Simulation summary

Q: What does DFT (r2SCAN) give for the (20-25) surface of Pr2Ir3Al (R-3m)?
A: The surface energy is 1.5 J/m2.

Q: What does DFT (r2SCAN) give for RhGe63 (P-43m)?
A: The net moment is 0.0 μB/atom.

Q: What does RPBE give for the (013) surface plane of Co2MnY2 (Immm) (slab: large)?
A: The adsorption energy of S by RPBE is -3.172 eV.

Task: estimate the DFT (r2SCAN) result for the (114) surface plane of TaSc2C3 (Immm).
Answer: work function 3.4 eV

Q: What does DFT-PBEsol give for Sn4Cu8Sr3 (P6_3mc)?
A: The density is 7.25 g/cm³, the energy above competing phases is 33 meV/atom and the states at Fermi level is 0.39 per eV per atom.

Q: What does DFT (r2SCAN) give for Au2GaTe3 (Cc)?
A: The volume is 30 Å³/atom.

Q: What does band alignment in G0W0 (on r²SCAN's bands) give for the (101) surface of Sr2WO5 (Pnma) (remark: the crystal distorts in a learned potential)?
A: The ionisation energy by G0W0 at the most stable face is 6.60 eV and the electron affinity by G0W0 at the most stable face is 1.68 eV.

Task: estimate the DFT (r2SCAN) result for Pb2SiO6 (C2/c).
Answer: bulk modulus 43 GPa

Task: estimate the HSE06+D3 result for InGeTe3 (R-3).
Answer: volume 29 Å³/atom

Q: What does DFT (r2SCAN) give for a neutral N-site vacancy (VN) in GaAcN (P4/nmm) (N-rich limit)?
A: The defect formation energy is 2.8 eV.

Task: estimate the r²SCAN+rVV10 result for the (10-2) surface of Cd2TeCl3 (P21/c).
Answer: semilocal electron affinity 4.17 eV and semilocal ionisation energy 6.71 eV

Task: estimate the DFT (r2SCAN) result for the (321) surface plane of Dy3Sb5O12 (I-43m) (remark: may be polar).
Answer: surface energy 0.9 J/m2

Task: estimate the HSE06+D3 result for Sn2RbCsO3 (R-3m).
Answer: calculated band gap 1.6 eV

Q: What does r²SCAN+rVV10 give for Bi2GeSe4 (R3m)?
A: The net moment is 0.0 μB/atom.

Q: What does DFT (r2SCAN) give for Co6H (P-3m1)?
A: The largest atomic moment is 1.97 μB, the magnetisation is 0.00 T, the size of the spin polarisation at Fermi level is 0.00 % and the lead of parallel spins over the best other order is -15 meV per magnetic atom.

Task: estimate the DFT (r2SCAN) result for the (041) surface of Be15MoO16 (Cm) (remark: may be polar).
Answer: surface energy 0.9 J/m2

Task: estimate the hybrid DFT (HSE06) result for Ga4Ba5Se10 (Fmm2).
Answer: calculated band gap 2.8 eV

Task: estimate the DFT (r2SCAN) result for Ag2NaSbS4 (P3_221).
Answer: electronic permittivity by r2SCAN 5.90

Task: estimate the r²SCAN+rVV10 result for interstitial Ag in MgCd2Se2S (Cmc21) (remark: may include the filling of a band).
Answer: binding energy of one added Ag atom -2.11 eV

As measured, Li3As (P63/mmc) has a volume of 16.27 Å³/atom (diffraction).
Q: What does DFT-PBEsol give for trilithium arsenide (P6_3/mmc)?
A: The volume is 16 Å³/atom.

Task: estimate the DFT (r2SCAN) result for Be8MnAl7Si8N24 (P1).
Answer: volume 9 Å³/atom

Q: What does DFT (r2SCAN) give for Sn8Cd3Be4OsP16 (I-4)?
A: The volume is 22 Å³/atom.

Q: What does DFT (r2SCAN) give for rhombohedral double perovskite BiBa2SbO6?
A: The elongation of the equilibrium shape is 1, the flatness of the equilibrium shape is 1.001, the share of the equilibrium shape on its main form of face is 45 %, the mean surface energy of the equilibrium shape is 0.71 J/m², the formation energy of a 5 nm particle is -2.145 eV per atom and the sphericity of the equilibrium shape is 0.92.

In experiments on ZnGa2Se4 (I-4), the band gap is 2.2 eV (defect chalcopyrite, 298 K, approximate).
Task: estimate the hybrid DFT (HSE06) result for defect chalcopyrite zinc selenogallate.
Answer: calculated least direct gap 2.57 eV

Task: estimate the r²SCAN+rVV10 result for InZn2AgTe4 (I-4).
Answer: volume 31 Å³/atom

Q: What does DFT (r2SCAN) give for Lu7Y8RuO32 (Cm) (remark: the magnetic order is undecided)?
A: The largest atomic moment is 3.16 μB, the magnetisation is 0.10 T and the lead of parallel spins over the best other order is 0.0 meV per magnetic atom.

Q: What does r²SCAN+rVV10 give for RuPb15K8Cs8Cl48 (P-1)?
A: The calculated band gap is 1.5 eV.

Task: estimate the DFT (r2SCAN) result for NiPbF4 (P2_1/c).
Answer: net moment 0.0 μB/atom

Q: What does hybrid DFT (HSE06) give for Ga2CuLiTe4 (I-4)?
A: The energy of formation is -0.6 eV/atom.

Q: What does r²SCAN+rVV10 give for RuBi24Sb7S48 (P1)?
A: The density is 5.98 g/cm³, the energy above competing phases is 62 meV/atom and the cohesive energy is 3.31 eV/atom.

Q: What does DFT (r2SCAN) give for orthorhombic calcium hafnium oxide (spin-paired calculation)?
A: The volume is 13 Å³/atom.

Task: estimate the derived from HSE06, and from the study of self-trapping (r²SCAN, with the carrier's self-interaction removed), with any spin-orbit correction result for HfZr3O8 (P1).
Answer: calculated band gap, with any spin-orbit shift, less the depth of the self-trapped hole's level 4.03 eV